Computed values

Formula  Space group  System  Functional  Remark  Result  lab value
Y6GaC2Pb  #123  -  PET-OMAD-S (machine-learned potential)  -  incompressibility 78 GPa  -
LiBe2PbGe  P4/nmm  -  DFT-PBE  doubtful  electronic DOS in a window of about ±0.2 eV centered on the Fermi energy 0.185 states/eV per atom  -
In5NP2As2  #160  (11-20) surface, slab thickness = 4.2 Å  DFT-PBE  -  conduction band minimum below the vacuum level 3.82 eV  -
Sn3SSe5  R3  -  HSE06@PBE  -  theoretical bandgap 1.09 eV  Sn3SSe5 (alloy, P-3m1): optical gap 1.41 eV (300 K, piezoreflectance)
InSb3Te6  Cm  neutral Sb vacancy (site 3 of 3), 30-atom cell, from the pure elements  PBE+D3(BJ)  -  defect formation enthalpy ΔHf 1.62 eV  -
ordered Ba0.5Sr0.5Zr0.5Ti0.5O3  #216  -  DFT-PBEsol  -  atomic volume 13.4 A^3/atom  -
rock salt scandium nitride  -  (001) surface, slab thickness = 15.8 Å  PBE0  -  VBM depth below vacuum 4.47 eV  -
GST124  #166  (10-11) surface, slab thickness = 3.7 Å  DFT-PBE  doubtful: it includes the strain energy of another functional's geometry  specific surface energy 0.30 J/m²  -